Computed values

Task: estimate the DFT-PBEsol result for CuCoTi₄ (P4/mmm).
Answer: density 6.071 g/cm³, mean distance to the nearest neighbour 2.610 Å, lattice constant a 2.927 Å, lattice constant c 10.02 Å and mean distance from the Cu site to its 12 nearest neighbours 2.758 Å

Q: What does DFT-r2SCAN give for InCoV₂ (Immm)?
A: The density is 8.184 g/cm³, the mean distance to the nearest neighbour is 2.569 Å, the lattice constant a is 3.101 Å, the lattice constant b is 4.137 Å, the lattice constant c is 8.720 Å and the mean distance from the In site to its 14 nearest neighbours is 2.809 Å.

Task: estimate the DFT-r2SCAN result for LuB₂C₂ (P4/mbm).
Answer: density 7.535 g/cm³, mean distance to the nearest neighbour 1.736 Å, lattice constant a 5.307 Å, lattice constant c 3.453 Å and mean distance from the Lu site to its 16 nearest neighbours 2.661 Å
In the lab, it shows a = 5.321, c = 3.447 Å (diffraction).

Q: What does DFT-PBEsol give for Mn₅Te₄ (I4/m)?
A: The density is 7.886 g/cm³, the mean distance to the nearest neighbour is 2.519 Å, the lattice constant a is 9.232 Å, the lattice constant c is 3.879 Å and the mean distance from the Mn site to its first shell of neighbours is 2.579 Å.

Task: estimate the DFT-r2SCAN result for W₂CuLa₂Sr₂O₁₂ (R3̄m).
Answer: density 7.417 g/cm³, mean distance to the nearest neighbour 2.067 Å, lattice constant a 5.584 Å, lattice constant c 26.77 Å and mean distance from the Cu site to its 6 nearest neighbours 2.024 Å

Task: estimate the DFT-r2SCAN result for Mo3Pt2Cu3 (R32).
Answer: density 12.47 g/cm³, mean distance to the nearest neighbour 2.545 Å, lattice constant a 7.318 Å, lattice constant c 7.482 Å and mean distance from the Pt site to its 12 nearest neighbours 2.774 Å

Task: estimate the DFT-r2SCAN result for ordered Ba₀.₅Sr₀.₅PbSe₂ (P2/m).
Answer: density 6.246 g/cm³, mean distance to the nearest neighbour 3.136 Å, lattice constant a 7.747 Å, lattice constant b 4.479 Å, lattice constant c 7.763 Å and β of the conventional cell 109.5 °

Q: What does DFT-r2SCAN give for V3CoN2 (P63/mmc) (remark: doubtful)?
A: The density is 6.525 g/cm³, the mean distance to the nearest neighbour is 2.101 Å, the lattice constant a is 2.851 Å, the lattice constant c is 17.34 Å and the mean distance from the Co site to its 12 nearest neighbours is 2.710 Å.

Task: estimate the DFT-r2SCAN result for AgPdV₂S₄ (P312).
Answer: density 5.593 g/cm³, mean distance to the nearest neighbour 2.328 Å, lattice constant a 5.477 Å, lattice constant c 15.24 Å and mean distance from the Ag site to its 2 nearest neighbours 2.391 Å

Q: What does r²SCAN+rVV10 give for Pb3Si5C6Ge2 (P3m1)?
A: The density is 6.374 g/cm³, the mean distance to the nearest neighbour is 2.056 Å, the lattice constant a is 3.217 Å, the lattice constant c is 28.47 Å and the mean distance from the Pb site to its first shell of neighbours is 2.265 Å.

Task: estimate the DFT-r2SCAN result for V3Nb2Al (P4/mmm).
Answer: density 6.628 g/cm³, mean distance to the nearest neighbour 2.697 Å, lattice constant a 3.205 Å, lattice constant c 8.915 Å and mean distance from the Nb site to its 14 nearest neighbours 2.900 Å

Task: estimate the r²SCAN+rVV10 result for GeBi2Sb2S7 (P3m1).
Answer: density 5.471 g/cm³, mean distance to the nearest neighbour 2.713 Å, lattice constant a 3.929 Å, lattice constant c 21.77 Å and mean distance from the S site to its first shell of neighbours 2.792 Å